DFT-HSE06 gives Mo2Se3Te in P3m1 a computed minimum vertical band gap of 1.571 eV. Experiment gives Mo2Se3Te (alloy, P63/mmc) an optical gap of 1.42 eV (1 layer, photoluminescence peak).
GW (G₀W₀@LDA) gives cubic VFeSb (remark: doubtful: the gap is so narrow that the bands may be crossed or inverted) a computed minimum vertical band gap of 0.499 eV.
DFT (LDA) predicts that 3R-MoS2 in #160 (+0.5% (0001) biaxial strain) has a computed minimum vertical band gap of 1.713 eV.
DFT-HSE06 gives TiO2 in #62 a computed minimum vertical band gap of 4.984 eV. As measured, TiO2 (anatase, I41/amd) has a smallest direct gap of 3.5 eV.
PBE0 predicts that MgZnO2 in #160 has a computed minimum vertical band gap of 4.080 eV. In the lab, MgZnO2 (alloy, P63mc) shows a band gap of 4.5 eV (film).
HSE06@PBE gives AlN in Fm-3m (+1% biaxial strain in the (111) plane) a computed minimum vertical band gap of 6.719 eV. Experiment gives AlN (F-43m) a smallest direct gap of 5.93 eV (film, spectroscopic ellipsometry).
HSE06@PBE gives SnSiO4 in #3 (biaxially strained by +2.4% in the (100) plane, cell otherwise fixed) a computed minimum vertical band gap of 3.937 eV.
DFT-PBEsol gives CdZnSe2 in P3m1 (+1% biaxial strain in the (0001) plane, other dimensions held) a computed minimum vertical band gap of 0.622 eV. Experimentally, unstrained CdZnSe2 (alloy, F-43m) has a band gap of 2.1 eV (experimental value quoted from Adachi's 2009 compilation).
HSE06@PBE gives Sr2NCl in #166 (-1.5% (0001) biaxial strain) a computed minimum vertical band gap of 3.094 eV.
PBE+D3(BJ) predicts that CdZnS2 in #160 has a computed minimum vertical band gap of 1.242 eV.
HSE06@PBE gives Ge3Si7 in #44 (+1.5% (001) biaxial strain) a computed minimum vertical band gap of 1.301 eV.
DFT-PBE predicts that a sheet of GeBi2Te4 (+1% uniaxial strain in its plane, at right angles to a shortest lattice vector, other dimensions held) has a computed minimum vertical band gap of 0.544 eV.